First-principles data

Within DFT (PBEsol), Fe3Se4 [C2/m] is found to have a volume of 15.2 Å³/atom. Experimentally, it has a volume of 17.70 Å³/atom (diffraction). FeHO2 [Pmn21, no. 31] was studied in WC, where its density of states within about 0.2 eV of the Fermi level equals 0.461 states/eV per atom, its spin polarisation near the Fermi level equals -99.50 % and its largest spin moment on one atom equals 0.934 μB. As measured, FeHO2 (Pnma) has an ordered moment of 4.45 μB (for Fe, at 15 K, by neutron diffraction, on a powder). Within DFT (PBE), AlCoO3 [R-3, no. 148] (at 3 GPa) is found to have a calculated band gap of 1.35 eV. BaPt2S3 [P41212, no. 92] (+1.6% biaxial strain in the (001) plane, other dimensions held) was studied in DFT (PBE), where its mean distance to the nearest neighbour equals 2.486 Å, its shortest distance from Pt to its first shell of neighbours equals 2.332 Å and its longest distance from Pt to its first shell of neighbours equals 2.360 Å. AsIn3PSb [Cm, no. 8] was studied in PET-OMat-S (machine-learned potential), where its bulk modulus equals 46 GPa. Within DFT (PBEsol), a sheet of AgBiCl4 (+4% uniaxial strain along a shortest lattice vector, other dimensions held) is found to have an electron affinity of 4.84 eV. A sheet of STe3Ti2 was studied in PW91, where its density of states within about 0.2 eV of the Fermi level equals 0.390 states/eV per atom. Mo2S10Sn3 [C2/m, no. 12] (+1.2% uniaxial strain along [010]) was studied in rev-vdW-DF2, where its longest distance from Sn to its first shell of neighbours equals 2.612 Å and its mean transverse strain equals -0.531 %.